Computed values

(01-18)-oriented rhombohedral AlInLi₂ surface (R-3m) / r²SCAN / surface energy 0.7 J/m²
orthorhombic Pt₂PdMnO₆ (Cmmm) / r2SCAN+U / bulk modulus 212 GPa
triclinic C₁₁H₉BN₂F₄ (P1) / r2SCAN+rVV10 / volume 10 Å³ per atom
triclinic Rb₃As₄OBr₄Cl₂F₇ (P1) / r²SCAN / volume 28 Å³ per atom
orthorhombic Ga₄Fe₃Sc₂ (Fmmm) / r²SCAN / volume 15 Å³ per atom
orthorhombic AlZn₂CuPd₂ (Pmc2₁) / r2SCAN, for the best-conducting or the mean polarisation (remark: above a zero of ε1 at 2.85 eV that is too damped to count) / energy of the lowest plasmon for the best-conducting or the mean polarisation 13.80 eV
(150)-oriented monoclinic Al₂GaZn₄Au₃Li₁₀As₁₀ surface (C2) / r²SCAN / surface energy 0.6 J/m²
AcAl2N3 (Cmc21) / r²SCAN / hydrostatic piezoelectric coefficient 3.4 pC/N / least principal strain coefficient in a field along the polar axis 0.2 pC/N / largest piezoelectric shear coefficient 15.5 pC/N / largest coupling of a shear thickness vibration 8.7 %
hexagonal Mo₃WLi₂N₆ (P6₃/mcm) / r²SCAN / density 8.39 g/cm³ / cohesive energy 5.46 eV/atom / states at Fermi level 0.137 per eV per atom
monoclinic Ga₂Se₅ (C2/m) / HSE / theoretical band gap 1.9 eV
monoclinic Y₂O₃ (C2/m) / r²SCAN / volume 14 Å³ per atom [lab value: Y2O3 (Ia-3): volume = 14.81 Å³/atom (diffraction)]
monoclinic WZrLiNaN₄ (Pc) / r²SCAN / volume 14 Å³ per atom
tetragonal MgCu₂O₄ (I4₁/amd) / AMSET without the carriers' screening of phonons (r2SCAN's bands fitted to HSE06's, with spin-orbit coupling) / mobility of electrons at 600 K by AMSET 6 cm²/(V s) / peak power factor with electrons at 600 K by AMSET 15.8 μW/(cm K²) / Seebeck coefficient with 10¹⁹ electrons per cm³ at 600 K by AMSET -532 μV/K / peak figure of merit with electrons at 600 K for an assumed lattice 0.61 / mobility of electrons at 600 K by AMSET along the second-best axis 9 cm²/(V s) / rate at which polar phonons scatter electrons in the pure crystal at 600 K 235.7 per ps
tetragonal TiBaO₃ (P4mm) / HSE / theoretical least direct gap 3.69 eV / theoretical band gap with spin-orbit coupling 3.31 eV [lab value: smallest direct gap = 3.13 eV (tetragonal, single crystal, 298 K, from k^2 extrapolation, optical absorption edge), band gap = 3.2 eV (tetragonal, approximate)]
monoclinic PbSbSeSF (C2/m) / HSE06+D3 / energy of formation -1.0 eV per atom
rhombohedral MoWCs₃N₅ (R3c) / HSE / energy of formation -0.4 eV per atom
monoclinic Zn₂I₅Cl (P2₁/m) / r2SCANh / net moment 0.0 μB per atom
LiIn2Al3S8 (Imm2) / G0W0 with spin-orbit coupling / theoretical band gap 2.8 eV
hexagonal GaNi₃Te₂ (P6₃/mmc) / r2SCAN+rVV10 / volume 18 Å³ per atom
trigonal InCdGeAsSeCl₂ (P-3m1) / r²SCAN / net moment 0.0 μB per atom
(110)-oriented tetragonal ZnNiErSi₂ surface (P4/nmm), no spin / r²SCAN / work function 4.2 eV
orthorhombic MgGeN2 (Pna21), (120) surface / r²SCAN / surface energy 1.9 J/m²
monoclinic GaBe₂LiSe₄ (Pc) / r2SCAN+rVV10 / density 4.34 g/cm³ / energy above competing phases 27 meV/atom / cohesive energy 3.87 eV/atom
Mg16Cr3S19 (R3) / r²SCAN / volume 17 Å³ per atom
tetragonal La₃B₁₅H₂ (I4/mmm) / r²SCAN / contrast of the reflectance between polarisations at 633 nm 4 points / mean ε2 of the transitions between bands from 800 to 2500 nm 15.4 / mean absorption of a small sphere in water from 700 to 1350 nm 22.6 μm² per μm³ / mean absorption of a small sphere in water from 400 to 700 nm 14.5 μm² per μm³
RbCuO2 (Pmmm) / r2SCAN+U / density 4.78 g/cm³ / energy above competing phases 91 meV/atom
MoSi (P-6m2) / r²SCAN / shear modulus 108 GPa / Young's modulus 276 GPa
monoclinic InSb₂Se₄Cl (C2/m) / r2SCAN, of the electrons alone, at long wavelengths / refractive index 3.188 / birefringence 0.997
(110)-oriented orthorhombic Mg₂AsN₃ surface (Cmc2₁) / r²SCAN / surface energy 1.7 J/m²
hexagonal ZnLiGe (P-6m2) / r²SCAN / volume 16 Å³ per atom [lab value: volume = 16.49 Å³/atom (diffraction)]
trigonal TiMg₂O₃ (P-3m1) / r2SCAN+U / theoretical least direct gap 1.47 eV
tetragonal ZnHgSe₂ (P4₁22) / HSE / theoretical band gap 2.0 eV